crystal & symmetry & system & functional & remark & result & lab value \\
\hline
La5FeAg2 & - & (010) film, about 12 Å thick (on the ordered crystal's own axes), with Ce for the outermost La & DFT-HSE06 & - & calculated VBM–CBM gap 0.0 eV & - \\
Ba$_2$TiS$_3$Se & Immm, No. 71 & (010) facet, 4.9 Å film & DFT-r2SCAN & - & surface energy per unit area 0.3 J/m² & - \\
BaPdCuSb$_2$ & P4/nmm, No. 129 & Cu$_\text{Sb}^{×}$ center (5-fold site), 30-atom cell & r²SCAN+SOC & - & electronic density of states near the Fermi level (within about 0.4 eV) 0.389 states/eV per atom & - \\
LaZr2Ir2 & I4/mmm & - & DFT-PBEsol & - & average volume per atom 22 Å3/atom & - \\
Nb$_2$RuSi$_2$ & P4/mbm, No. 127 & (100) facet, 12.1 Å film & PET-MAD-S 1.6 (machine-learned potential) & - & surface energy per unit area 2.7 J/m² & - \\
L12 Pt$_3$In & - & (111) facet, 9.2 Å film & DFT-r2SCAN & - & E$_{vac}$ − E$_F$ 4.9 eV & - \\
chalcopyrite CdGeAs$_2$ & - & Fe$_\text{Cd}$ center, 1 in 8 & DFT-HSE06 & doubtful: it includes the strain energy of another functional's geometry & substitution energy 0.3 eV & - \\
ordered LaP$_{0.5}$As$_{0.5}$ & P4/mmm, No. 123 & (110) facet, 9.1 Å film & WC & doubtful: it includes the strain energy of another functional's geometry & surface energy per unit area 0.7 J/m² & - \\
Zr$_4$N$_3$ & I4/mmm, No. 139 & O$_\text{i}^{×}$ center, 35-atom cell, N-rich & DFT-HSE06 & doubtful: it includes the strain energy of another functional's geometry & energy of formation -5.0 eV & - \\
ZrIr$_2$ & I4$_1$/amd, No. 141 & Nb$_\text{Zr}$ center, 1 in 8 & r²SCAN+SOC & - & electronic density of states near the Fermi level (within about 0.4 eV) 0.563 states/eV per atom & - \\
Sn2GeSe6 & C2/m & - & rev-vdW-DF2 & - & average volume per atom 25 Å3/atom & - \\
Mg2ZrTiN4 & P2/m & - & DFT-HSE06 & - & calculated maximum gap around the Fermi energy 1.593 eV; calculated occupied-unoccupied gap 1.593 eV & - \\
Si$_5$C$_3$ & P3m1, No. 156 & Si$_\text{C}^{×}$ center (site 2 of 3), 32-atom cell & DFT-HSE06 & - & electronic density of states near the Fermi level (within about 0.4 eV) 0.106 states/eV per atom & - \\
low cristobalite (SiO$_2$) & - & (001) facet, 7.0 Å film & SCAN+rVV10 & - & ionization potential (IP) 8.4 eV & SiO2 (amorphous): ionisation energy = 9.4 eV \\
Au$_3$Ag$_3$Ga & P6$_3$/m, No. 176 & (0001) facet, 11.8 Å film & DFT-HSE06 & doubtful: it includes the strain energy of another functional's geometry & surface energy per unit area 0.8 J/m² & - \\
TiAl$_2$ & I4$_1$/amd, No. 141 & Mg$_\text{Ti}$ center, 25% Mg & DFT (LDA) & - & electronic density of states near the Fermi level (within about 0.4 eV) 0.444 states/eV per atom & - \\
body-centered cubic V & - & Na$_\text{V}$ center, 1 in 32 & DFT-PBEsol & - & electronic density of states near the Fermi level (within about 0.4 eV) 1.514 states/eV per atom & - \\
Pb$_2$HgO$_2$Cl$_2$ & C2/m, No. 12 & (110) facet, 7.3 Å film & DFT (LDA) & - & electron affinity (EA) 3.8 eV & - \\
HfRhPdSn & F$\bar{4}$3m, No. 216 & (110) facet, 4.6 Å film & DFT (LDA) & - & E$_{vac}$ − E$_F$ 4.1 eV & - \\
Ga$_2$AlN$_2$P & P6$_3$mc, No. 186 & V$_\text{Al}^{×}$ center, 36-atom cell, from the pure elements & DFT-HSE06 & doubtful: it includes the strain energy of another functional's geometry & energy of formation 5.7 eV & - \\
Heusler TiRu$_2$Si & - & - & DFT-r2SCAN & - & cell parameter a 5.960 angstrom; density 8.725 g/cm3; average nearest-neighbor distance 2.581 angstrom; shortest nearest-neighbor distance 2.581 angstrom & a = 5.96 Å (L2_1, powder, XRD Rietveld refinement) \\
LaNi$_3$Zn$_2$ & Cmcm, No. 63 & (110) facet, 6.1 Å film & DFT-PBEsol & - & E$_{vac}$ − E$_F$ 3.5 eV & - \\
Ti3V2Mo & Cmmm & - & PET-OMat-S (machine-learned potential) & not the ground state & formation energy from the elements 0.0 eV per atom & - \\
ordered Al$_{0.5}$In$_{0.5}$Bi$_2$Se$_4$ & P2/m, No. 10 & - & MACE-MPA-0 (machine-learned potential) & - & bulk modulus K 23 GPa & - \\
NbAl$_2$ & P2/m, No. 10 & - & DFT-PBEsol & - & calculated VBM–CBM gap 0.0 eV & - \\
NbTi2C3 & P-3m1 & (11-20) surface, 9.2 Å film & DFT-PBEsol & - & calculated VBM–CBM gap 0.0 eV & - \\
Li$_6$S$_2$Se & I4/mmm, No. 139 & (101) facet, 11.9 Å film & DFT (LDA) & - & electron affinity (EA) 2.0 eV & - \\
TaIr & Pmma, No. 51 & - & DFT-PBEsol & - & average volume per atom 16 Å3/atom & volume = 15.47 Å³/atom (diffraction) \\
ordered Ga$_{0.375}$Al$_{0.625}$As & Pm, No. 6 & Cd$_\text{Al}$ center (site 2 of 5), 1 in 10 & MS-PBEl & doubtful: it includes the strain energy of another functional's geometry & substitution energy 1.8 eV & - \\
A15 V$_3$Al & - & - & r²SCAN+D3(BJ)-ATM & - & electronic density of states near the Fermi level (within about 0.4 eV) 1.414 states/eV per atom & - \\
MgSn3Zn4O8 & Pm & F substituting for O (site 8 of 8), 1 in 16 & HSE06+D3(BJ) & - & calculated maximum gap around the Fermi energy 1.402 eV; calculated occupied-unoccupied gap 0.070 eV; M$_{tot}$ per cell 1 μB; maximum site-projected spin moment 0.082 μB & - \\
Ba$_4$AgIn & P4/mmm, No. 123 & (101) facet, 15.9 Å film & DFT-HSE06 & - & electronic density of states near the Fermi level (within about 0.2 eV) 0.912 states/eV per atom & - \\